Computed values

Compound; Space group; Theory; Mean atomic volume [Å3/atom]; experiment
dicesium hexachloroplutonate; P-3m1, No. 164; DFT (r2SCAN); 33.1; volume 32.26 Å³/atom (diffraction)